* InAlCu$_{10}$ [P$\bar{6}$2m], (0001) plane strained biaxially by +2%: r²SCAN atomic volume 12.8 Å³ per atom
* Cu$_2$CaSrO$_4$ [I4/mmm]: PET-OMat-S (machine-learned potential) atomic volume 12.8 Å³ per atom
* Cu$_2$PtSc$_3$ [P4/mmm]: r²SCAN atomic volume 17.2 Å³ per atom
* Cu$_3$Ag$_5$ [P2/m], (001) plane strained biaxially by -0.8%: PBEsol atomic volume 14.6 Å³ per atom
* HfCs$_2$F$_4$I$_2$ [I4/mmm]: PET-MAD-S 1.6 (machine-learned potential) atomic volume 33.7 Å³ per atom
* ZrHfSeO$_5$ [Pm]: r2SCAN+D3(BJ) atomic volume 13.2 Å³ per atom
* PtFe$_7$ [Pmmm]: r²SCAN atomic volume 12.4 Å³ per atom
* AlCuMgTe$_3$ [Cm]: HSE06 atomic volume 29.6 Å³ per atom
* sulphur [Cmcm], pressure: 6 GPa: r2SCAN+D3(BJ) atomic volume 19.5 Å³ per atom; vs expt.: S (Fddd) at ambient pressure: volume 25.76 Å³/atom (298 K, diffraction)
* AlW$_2$TiC$_2$ [P6$_3$/mmc], (0001) plane strained biaxially by -1.5%: r²SCAN atomic volume 11.9 Å³ per atom
* ZnCd$_2$Mg$_2$Se$_5$ [Imm2]: PBEsol atomic volume 26.2 Å³ per atom
* Nb2Fe3Mo [R-3m]: HISS atomic volume 13.4 Å³ per atom